Computed values

* rutile titanium dioxide, -1.2% biaxial strain in the (100) plane: PET-OMAD-S (machine-learned potential) average volume per atom 10 A^3/atom [expt.: unstrained TiO2 (P42/mnm): volume = 10.41 Å³/atom (diffraction)]
* cubic Hf4CN3 in Pm-3m, at 7.5 GPa: PET-OMat-S (machine-learned potential) B0 279 GPa
* rhombohedral ordered Ga0.2Al0.8P0.2As0.8 in R3m: PET-OMat-S+D3(BJ) (machine-learned potential) formation energy per atom -0.4 eV atom⁻¹
* rhombohedral Zn2Ni3O5 in R-3m, spins ferromagnetic: PBE+U net spin moment 0.6 μ_B/atom
* orthorhombic ordered Cd0.25Hg0.5Zn0.25Te in Pmm2, +1.2% uniaxial strain along [001]: MACE-MPA-0+D3(BJ) (machine-learned potential) E(ε) − E(0) 0.311 meV per atom, applied uniaxial stress (σ > 0 for tension) 0.257 GPa
* Cu2ScAlO4 in C2/m: DFT-PBE D_calc 4.665 g/cm³, average nearest-neighbor distance 1.899 Å, lattice parameter a 11.54 Å, lattice parameter b 3.064 Å, c lattice constant 5.354 Å, conventional-cell β 98.63 °
* wurtzite aluminum phosphide in P6_3mc: DFT-PBEsol frequency of the lowest Γ-point optical mode (negative values denote imaginary frequencies) 98.93 cm⁻¹, direction-averaged optical dielectric constant 8.390, long-wavelength index of refraction (isotropic average) 2.897, birefringence (ne − no) 0.065 [expt.: AlP (F-43m): electronic permittivity = 7.54; AlP (zincblende, F-43m): refractive index = 3 (300 K)]
* rhombohedral Li3Al2 in R-3m: DFT-PBE D_calc 1.529 g/cm³, average nearest-neighbor distance 2.735 Å, lattice parameter a 4.459 Å, c lattice constant 14.15 Å, mean Al-site bond distance (CN = 14) 2.940 Å [expt.: a = 4.508, c = 14.259 Å]
* hexagonal ZrNbN2 in P-6m2, +1.5% uniaxial strain along [11-20]: DFT-PBE c lattice constant 5.557 Å, D_calc 7.685 g/cm³, average nearest-neighbor distance 2.229 Å, min. Zr–1NN distance 2.285 Å, longest Zr bond length in the first coordination shell 2.301 Å, mean transverse strain ε_trans -0.349 %
* monoclinic TiPtS4 in P2/m: PBE+D3(BJ) formation energy per atom -0.9 eV atom⁻¹
* otavite (CdCO3) in R-3c, -0.75% biaxial strain in the (10-10) plane: DFT-PBEsol (remark: doubtful) directional harmonic mean hole mass ⟨1/mh*⟩⁻¹ 1.657 m_0
* Mg3CdZn2O6 in P3m1: SevenNet-l3i5 (machine-learned potential) average volume per atom 13 A^3/atom
* TaW7 in P2/m: DFT-PBEsol average volume per atom 16 A^3/atom
* hexagonal Nd3Co13B2 in P6/mmm: DFT-PBE lattice parameter a 5.069 Å, c lattice constant 10.74 Å [expt.: a = 5.072, c = 10.784 Å (X-ray diffraction)]
* ZrN in P63/mmc: DFT-PBE D_calc 7.199 g/cm³, average nearest-neighbor distance 2.299 Å, lattice parameter a 3.194 Å, c lattice constant 5.495 Å, mean Zr-site bond distance (CN = 6) 2.299 Å [expt.: ZrN (cubic, Fm-3m): density = 7.09 g/cm³ (298 K)]
* rhombohedral Al2O3 (alumina) in R-3: PBE0@PBE theoretical direct gap Eg,dir 8.212 eV [expt.: Al2O3 (α, R-3c): band gap = 8.7 eV (single crystal)]